First-principles data

- anyuiite (AuPb2): DFT (PBE) volume per atom 27.0 A^3/atom; vs measured: volume 25.13 Å³/atom (diffraction)
- LaAgTe2 in P3m1, trigonal: r²SCAN+rVV10 volume per atom 33.8 A^3/atom
- TlAlSi3P4 in Cm: r²SCAN+rVV10 magnetic moment 0.00 Bohr magnetons per atom
- Rb4In2O3 in C2/m: optB86b-vdW density ρ 4.46 g/cm^3, decomposition energy ΔEd (compound minus competing phases) -6 meV atom⁻¹
- tetragonal scheelite BiVO4: r2SCAN meta-GGA formation enthalpy -2.12 eV per atom
- Ga2UO6(10-11) slab in P-31m, trigonal: band alignment in G0W0 (on r²SCAN's bands) G0W0 ionization potential 9.15 eV, electron affinity χ at the G_0W_0 level 5.18 eV
- KNiRu2As3 in Immm, orthorhombic: r²SCAN+rVV10 magnetic moment 0.00 Bohr magnetons per atom
- LiAs in P21/c, monoclinic: r2SCAN meta-GGA formation enthalpy -0.57 eV per atom
- CsReO4 in I41/a: r2SCAN meta-GGA formation enthalpy -2.05 eV per atom; vs measured: CsReO4 (Pnma): formation enthalpy -1.859 eV/atom (298 K)
- Si: the Si(001) surface with 2 Sn and 2 H added, structure 906c4e: PBEsol energy relative to the initial configuration -3.00 eV
- C15 HfW2(100) slab in Fd-3m, cubic: r2SCAN meta-GGA workfunction 3.99 eV
- La2ThBi3(130) slab in Immm, orthorhombic: r²SCAN+rVV10 workfunction 3.29 eV
- GaZrSe(100) slab in Pnma, orthorhombic: r²SCAN+rVV10 surface energy 1.21 J/m2
- CsCl-type HfOs: DFT (PBE) density ρ 17.66 g/cm^3, cohesive energy Ec 8.07 eV per atom, DOS at the Fermi level 0.15 per eV per atom
- LaPt3B(111) slab in P4mm, tetragonal: PET-MAD, on a structure that it relaxed and DFT didn't ΔE_ads of H* (MLFF energy, MLFF-optimised geometry) -0.61 eV, CH3 adsorption energy from relaxation with a machine-learned potential 0.24 eV, ΔE_ads(H) − ΔE_ads(CH3) (MLIP energies, MLIP-relaxed geometry) -0.85 eV
- Hf on nitride planes Al·Al·Al·Al·Al·Al·Al·Al·Al·Al·Al·Al·Al·Al on GaN at −2.4% strain, In in channel plane 2: PBE (remark: planes in order from the GaN) 2DEG density 35.4 10¹²/cm², smallest buckling amplitude among the nitride planes 0.61 Å, depth of the 2DEG 3.73 Å, energy splitting between quantized subbands 1.09 eV